We ran DFT-r2SCAN on Ca2MgPd2Ga5 [P4/mbm] and found that its volume is 18.9 Å³ per atom.

When PbLaO2(NO3) [Cm] is calculated with r2SCAN+rVV10, the volume is 14.9 Å³ per atom.

When monoclinic AlNa3Se3 [P2_1/c] is calculated with r2SCAN+rVV10, the volume is 24.7 Å³ per atom. When it is measured, the volume is 25.46 Å³/atom (diffraction).

We ran DFT-r2SCAN on orthorhombic In3Pd3Y2Gd [Amm2] and found that its volume is 21.9 Å³ per atom.

When orthorhombic CuCeSrTe3 [Cmcm] is calculated with r2SCAN+rVV10, the volume is 31.1 Å³ per atom.

When triclinic Ni3Co2SbP6O24 [P1] is calculated with r2SCAN+U, the volume is 12.0 Å³ per atom.

We ran r2SCAN+rVV10 on monoclinic Am2Br5 [P2_1/m] and found that its volume is 31.4 Å³ per atom.

When Sb2Po2Se [R-3m] is calculated with r2SCAN+rVV10, the volume is 32.2 Å³ per atom.

We ran r2SCAN+rVV10 on C9H12N6O5 [P-1] and found that its volume is 8.6 Å³ per atom.

When rhombohedral Cs2PbSe2O6 [R-3m] is calculated with DFT-r2SCAN, the volume is 20.6 Å³ per atom.

We ran DFT-r2SCAN on tetragonal SnAl2Au2 [I4/mmm] and found that its volume is 19.4 Å³ per atom.

When triclinic AgS2O6Cl2 [P-1] is calculated with r2SCAN+rVV10, the volume is 19.0 Å³ per atom.

We ran DFT-r2SCAN on La6Ir3Cu [P21/m] and found that its volume is 29.7 Å³ per atom.

We ran DFT-r2SCAN on trigonal Cu8MgSc3 [P3m1] and found that its volume is 14.5 Å³ per atom.

We ran DFT-r2SCAN on orthorhombic Rh3Sc5 [Cmmm] and found that its volume is 18.0 Å³ per atom.

We ran r2SCAN+U+rVV10 on monoclinic MnAg2Cs2Cl6 [C2/m] and found that its volume is 28.4 Å³ per atom.